| crystal | space group | case | method | result | observed |
|---|---|---|---|---|---|
| δ-gallium monoselenide | P6_3mc | +3% shear, axes [1-100] and [11-20] | rev-vdW-DF2 | calculated minimum direct energy gap 0.674 eV | GaSe (P63mc): band gap 2.3 eV (film, 3 layers, 77 K, scanning tunnelling spectroscopy) |
| rhombohedral CdCaC2O6 | R-3 | - | DD-r2SCANH | calculated minimum direct energy gap 8.524 eV | - |
| tetragonal Ti3Sr2BaO9 | P4/mmm | (100) biaxial strain, ε = +1% | HSE06 | calculated minimum direct energy gap 3.402 eV | - |
| tetragonal ordered AlP0.5As0.5 | P-4m2 | - | HSE06 | calculated minimum direct energy gap 2.228 eV | - |
| rhombohedral Al3In4P4As3 | R3m | - | r2SCAN | calculated minimum direct energy gap 1.255 eV | - |
| tetragonal GaK2H5 | P4/mmm | - | LDA | calculated minimum direct energy gap 1.187 eV | - |
| triclinic C12H24N2S2 | P-1 | at 4.5 GPa | HISS | calculated minimum direct energy gap 3.183 eV | - |
| hexagonal PdBaS3 | P6_3/mmc | - | evGW0@r2SCAN | calculated minimum direct energy gap 1.447 eV | - |
| triclinic C3H7NO2 | P-1 | at 2 GPa | mTASK | calculated minimum direct energy gap 7.917 eV | - |
| rhombohedral Sc2O3 (scandium sesquioxide) | R-3c | - | HSE06 | calculated minimum direct energy gap 6.181 eV; total energy with respect to the Pbca structure -21.48 meV atom⁻¹ | Sc2O3 (bixbyite, Ia-3): band gap 6.3 eV |
| orthorhombic CdGePAs | I2_12_12_1 | - | HSE06 | calculated minimum direct energy gap 1.071 eV | - |
| Pb2Y2ZnW2O12 | R-3 | +1% biaxial strain in the (0001) plane | PBE0 | calculated minimum direct energy gap 4.457 eV | - |